OsSnO in No. 31, +1.2% biaxial strain in the (001) plane by MACE-MPA-0+D3(BJ) (machine-learned potential) → cell volume per atom 15.0 Å³/atom
B2NP in No. 164 by DFT (LDA) → cell volume per atom 7.5 Å³/atom
Ruddlesden–Popper Sr3V2O7 in I4/mmm by DFT-PBE → cell volume per atom 12.7 Å³/atom
CoNi3Si8 in No. 166 by PET-OMat-S (machine-learned potential) → cell volume per atom 13.1 Å³/atom
orthorhombic ZnGeN2 in Pna21, -3% biaxial strain in the (001) plane by DFT-PBEsol → cell volume per atom 10.9 Å³/atom; vs lab value: unstrained ZnGeN2 (Pna21): volume = 11.40 Å³/atom (diffraction)
beta-PdZn in No. 123, -1.6% uniaxial strain along [001] by DFT-PBEsol → cell volume per atom 13.7 Å³/atom; vs lab value: unstrained PdZn (P4/mmm): volume = 14.06 Å³/atom (diffraction)
wurtzite aluminum nitride by DFT-PBE → cell volume per atom 10.6 Å³/atom; vs lab value: volume = 10.43 Å³/atom (diffraction)
Ba2TiVO6 in No. 123 by DFT-PBEsol → cell volume per atom 12.3 Å³/atom